Calculated properties

[HSE03] ordered In0.875Al0.125P0.25As0.75 [Pm], at 4 GPa: calculated bandgap = 0.89 eV
[r²SCAN] Mg2CdZnO4 [C2/m]: calculated bandgap = 2.56 eV
[BLYP] ordered NaTa0.5Nb0.5O3 [Fm-3m], +2% strain along the [110] axis, no transverse cell relaxation: calculated bandgap = 1.80 eV
[GGA-PBEsol] Al2 C3 Ti5 [R-3m], +1% isotropic strain within the (0001) plane: calculated bandgap = 0.00 eV
[GGA-PBEsol] KNbO3 [Amm2], +1.5% shear strain between [100] and [010]: calculated bandgap = 1.92 eV
[rVV10] ordered WSe1.5Te0.5 [P-3m1], shear strain of +1.8% between the [1-100] and [11-20] directions: calculated bandgap = 0.65 eV
[GGA-PBE] Mo1 Se4 Sn1, 2D sheet: calculated bandgap = 0.00 eV
[LDA] Ba1 Ni2 Pb1 Si1 [I4mm]: calculated bandgap = 0.00 eV
[AM05] ordered GaTe0.25Se0.25S0.5 [Cm]: calculated bandgap = 0.63 eV
[GGA-PBE] rock-salt NaCl [Fm-3m]: calculated bandgap = 5.19 eV [observed: band gap = 8.5 eV (NaCl structure, approximate value)]
[LDA] ordered In0.5Ga0.5P [P3m1], at 6 GPa: calculated bandgap = 0.69 eV [observed: In0.5Ga0.5P (phase not stated): band gap = 1.83 eV (p-type layer in tandem cell)]
[LDA (VWN)] NbZr4N5 [Immm]: calculated bandgap = 0.00 eV
[GGA-PBEsol] Cl4 Cu1 Na3 [P-43m], fixed Na3CuBr4 cell: calculated bandgap = 1.41 eV
[PBEsol0] Na4SiGeO6 [Cm]: calculated bandgap = 5.59 eV
[GGA-PBE] Ga1 N3 Sc1 Y1 [P3m1]: calculated bandgap = 0.80 eV
[GW (G0W0 from PBE)] ordered Sc0.25In0.5Ga0.25N [P3m1], at 10 GPa: calculated bandgap = 1.71 eV
[GGA-PBEsol] ordered BaHf0.5Zr0.5Te3 [P-3m1], at 3 GPa: calculated bandgap = 0.00 eV
[r²SCAN] O3 Sb2 [Fdd2]: calculated bandgap = 3.49 eV [observed: O3 Sb2 (phase not stated): band gap = 4.2 eV]
[GGA-PBE] zircon-type ZrSiO4, -3% axial strain in the [110] direction: calculated bandgap = 4.60 eV [observed: unstrained ZrSiO4 (I41/amd): band gap = 7.1 eV (estimate from synchrotron-excited luminescence spectra)]
[GGA-PBEsol] Fe1 Ni1 O2 [C2/m], -1.5% axial strain in the [010] direction: calculated bandgap = 0.00 eV
[LDA] Bi4Sb2Te5Se [P3m1], +2% biaxial strain in the (0001) plane (remark: doubtful: so small a gap may close between the k-points): calculated bandgap = 0.02 eV
[GGA-PBE] As2 Ga1 Y1 [P3m1], fixed GaYSb2 cell: calculated bandgap = 0.00 eV
[HSE06@PBE] SnO [Pmn21], +0.75% shear strain between [001] and [100]: calculated bandgap = 2.00 eV [observed: unstrained SnO (P4/nmm): band gap = 0.7 eV (indirect, approximate)]
[r²SCAN] Ag1 C1 Zr2 [P6_3/mmc], fixed Zr2InC cell: calculated bandgap = 0.00 eV
[r²SCAN] ordered AlP0.8As0.2 [I-4]: calculated bandgap = 1.89 eV
[GGA-PBEsol] ordered Hf0.25Zr0.25Ti0.5N [Cm], +3% axial strain in the [010] direction: calculated bandgap = 0.00 eV
[GGA-PBE] TaTiMo2 [P2/m]: calculated bandgap = 0.00 eV
[GGA-PBE] MnCoP [P-62m]: calculated bandgap = 0.00 eV
[HSE06@PBE] Mo4SSe7 [P3m1]: calculated bandgap = 1.12 eV
[PBE+D3] As6 Ga1 In5 [P3m1]: calculated bandgap = 0.00 eV
[LDA] CuPt-ordered InAlP2 [R3m]: calculated bandgap = 1.23 eV [observed: Al0.5In0.5P (alloy, F-43m): smallest direct gap = 2.61 eV (film, 6e+17 carriers per cm³, p-type cladding layer in laser structure, photoreflectance)]
[GGA-PBEsol] HfWCSi [R3m], +2% uniaxial strain along [1-100]: calculated bandgap = 0.00 eV